DFT results

At the r2SCAN+rVV10 level, CaSi5P5F2 in P-3m1 shows a net spin moment of 0.00 Bohr magnetons per atom.
At the rev-vdW-DF2 level, CuBr2 (cupric bromide) in C2/m shows an average volume per atom of 25.0 Å^3/atom. In experiments on it, the volume is 25.58 Å³/atom (293 K, diffraction).
At the r2SCAN+rVV10 level, cesium lithium gold telluride (CsLiAu2Te2) in Cccm shows a net spin moment of 0.00 Bohr magnetons per atom.
According to r2SCAN meta-GGA, cesium barium europium chloride (Cs2BaEuCl6) in Fm-3m has a theoretical density of 3.26 g/cm^3, a signed distance to the hull of all other phases (positive above) of 50 meV atom⁻¹ and an E_coh of 3.91 eV per atom.
At the DFT (PBEsol) level, the Sc-Pt-Cu compound ScPtCu in Cmcm shows a net spin moment of 0.00 Bohr magnetons per atom.
At the r2SCAN meta-GGA level, OsAsTe in P2_1/c shows an optical dielectric constant calculated with r2SCAN of 16.21.
According to HSE06 hybrid DFT, the Li-Ca-Bi compound Li7Ca4Bi5 in I-4 has a computed energy band gap of 1.66 eV.
At the r2SCAN meta-GGA level, cesium thallium tantalum sulfide (CsTlTa2S6) in P3m1 shows a net spin moment of 0.00 Bohr magnetons per atom.
At the HSE06 hybrid DFT level, CsSbS2 in P21/c shows a computed energy band gap of 2.62 eV.
According to DFT (PBE), ZnMoO4 (zinc molybdate) in P6_3mc has a theoretical density of 2.38 g/cm^3, a signed distance to the hull of all other phases (positive above) of -39 meV atom⁻¹ and an E_coh of 5.17 eV per atom. In the lab, ZnMoO4 (P-1) shows a density of 4.34 g/cm³.
At the HSE06 hybrid DFT level, sodium lutetium copper sulfide (NaLu2CuS4) in C2/m shows a computed energy band gap of 0.85 eV.
According to DFT (PBE), NaLiWO4 in Imma has a theoretical density of 5.15 g/cm^3, a signed distance to the hull of all other phases (positive above) of 34 meV atom⁻¹ and an E_coh of 5.56 eV per atom.